Computed values

1. ordered Mg0.5Zn0.5O [P3m1, No. 156], (0001) biaxial strain, ε_∥ = +2.4%, ε_⊥ = 0: RPBE lowest zone-center optical phonon frequency (negative if imaginary) 137.3 cm^-1
2. SnCuO2 [I4mm, No. 107]: PBE near-Fermi-level density of states (DOS, window half-width ≈ 0.2 eV) 0.594 states/eV per atom, avg. Fermi velocity v_F 2.914 10⁵ m/s, spin polarization near E_F -8.34 %
3. AlIn3P2As2 [Cm, No. 8], (001) in-plane biaxial strain of +1%: HSE06@PBE calculated band-gap energy 1.23 eV
4. ordered Sn0.75Si0.25C [P-43m, No. 215]: PBE static dielectric constant 13.6
5. wurtzite indium monophosphide [P6_3mc, No. 186], (0001) biaxial strain, ε_∥ = +2%, ε_⊥ = 0: PBEsol elastic strain energy 8.919 meV atom⁻¹, average in-plane normal stress (+ tensile, − compressive) 2.997 GPa
6. Nb3HfC2N2 [P-6m2, No. 187]: PBE elastic modulus C33 593.6 GPa, elastic modulus C44 90.34 GPa
7. Li2PtGa [F-43m]: PBEsol bulk modulus B_0 92 GPa
8. Dy2CF2 [P-3m1, No. 164]: SevenNet-l3i5 (machine-learned potential) lowest zone-center optical phonon frequency (negative if imaginary) 91.51 cm^-1
9. ZrHfGe2O8 [C2/m, No. 12], fixed HfZrTi2O8 cell: r2SCAN+D3(BJ) hole effective mass (harmonic mean over directions) 1.133 m0
10. ordered Hf0.25Ti0.75Si [P2_1/m, No. 11], -2.25% [100] uniaxial strain, lateral dimensions fixed: LAK near-Fermi-level density of states (DOS, window half-width ≈ 0.4 eV) 0.324 states/eV per atom
11. ordered Ta0.25Nb0.75N [Pmm2, No. 25], under uniaxial strain of +3% in the [010] direction: HSE06@PBE calculated lowest direct bandgap 1.028 eV
12. Si3Ge2Sn [P3m1, No. 156], (0001) in-plane biaxial strain of +1%: WC atomic volume 23.4 A^3/atom
13. tungsten(IV) sulfide (WS2) [P6_3/mmc, No. 194], under uniaxial strain of -1% in the [11-20] direction: GFN1-xTB (tight binding) elastic strain energy 1.083 meV atom⁻¹, uniaxial stress σ (positive in tension) -2.043 GPa
14. tungsten(VI) sulfide (WS3) [Cmcm, No. 63]: LDA calculated band-gap energy 0.00 eV
15. HfSi [Cmmm], started as Amm2: AM05 (remark: doubtful: it includes the strain energy of another functional's geometry) total-energy difference E − E_Cmmm 0.10 meV atom⁻¹
16. SnHfSi2O8 [P2, No. 3], (010) in-plane biaxial strain of +2%: r2SCAN (remark: doubtful) hole effective mass (harmonic mean over directions) 2.975 m0
17. FeSrCO2 [P4/mmm, No. 123], under uniaxial strain of +0.75% in the [001] direction: r2SCAN+rVV10 net spin moment 0.37 μB per atom
18. TiCaSc2O6 [R3, No. 146]: SevenNet-l3i5 (machine-learned potential) lowest zone-center optical phonon frequency (negative if imaginary) 153.2 cm^-1
19. SnSi5C6 [P3m1, No. 156], (0001) in-plane biaxial strain of +2.25%: GLLB-SC electron effective mass m* 0.43 m0
20. ScAl3B2N6 [P1]: PET-MAD-S 1.6+D3(BJ) (machine-learned potential) atomic volume 9.1 A^3/atom
21. Pd2IrCo2Si5 [P4mm, No. 99]: PET-OMat-S (machine-learned potential) (remark: without LO-TO splitting) maximum zone-center phonon frequency (no LO-TO splitting) 378 cm^-1
22. indium gallium zinc oxide (InGaZnO4) [R3m, No. 160], under uniaxial strain of -1.5% in the [0001] direction: PET-OMat-S (machine-learned potential) elastic strain energy 1.381 meV atom⁻¹, uniaxial stress σ (positive in tension) -2.410 GPa
23. NbTiBa2O6 [P4/mmm, No. 123]: PBEsol density ρ 6.458 g/cm³, average nearest-neighbor distance 2.184 angstrom, unit-cell parameter a 5.702 angstrom, lattice constant c 4.044 angstrom, average distance from the Ba site to its 12 nearest neighbors 2.854 angstrom
24. ordered Mg0.75Zn0.25O [C2/m, No. 12], (001) in-plane biaxial strain of -2.4%: vdW-DF-C09 elastic strain energy 13.38 meV atom⁻¹, average in-plane normal stress (+ tensile, − compressive) -9.593 GPa
25. Sn2In2Pd3Co3 [Pmm2, No. 25]: PET-OMat-S (machine-learned potential) (remark: without LO-TO splitting) maximum zone-center phonon frequency (no LO-TO splitting) 278 cm^-1
26. Sn2GeSiO8 [Pm, No. 6], (001) in-plane biaxial strain of +1.5%: GW (G₀W₀@PBE) calculated lowest direct bandgap 3.089 eV
27. PbAl2HfO6 [P4/mmm]: RPBE (remark: doubtful) hole effective mass (harmonic mean over directions) 2.364 m0
28. β-tungsten diphosphide, under +3.6% shear between [010] and [001]: optB88-vdW calculated band-gap energy 0.00 eV [measured: unstrained WP2 (Cmc21): band gap 0 eV (a metal, no gap)]
29. SnSiGe2O8 [P-1, No. 2], (001) in-plane biaxial strain of +1%: HSE06@PBE calculated lowest direct bandgap 3.624 eV
30. ScInAl2O6 [R3]: PBE electron effective mass m* 0.42 m0
31. Fe2Pt3Co3 [R3m, No. 160]: r2SCAN net spin moment 1.58 μB per atom
32. Zn2AsI [P-6m2, No. 187], 0.5 GPa: revPBE (remark: without LO-TO splitting) maximum zone-center phonon frequency (no LO-TO splitting) 203 cm^-1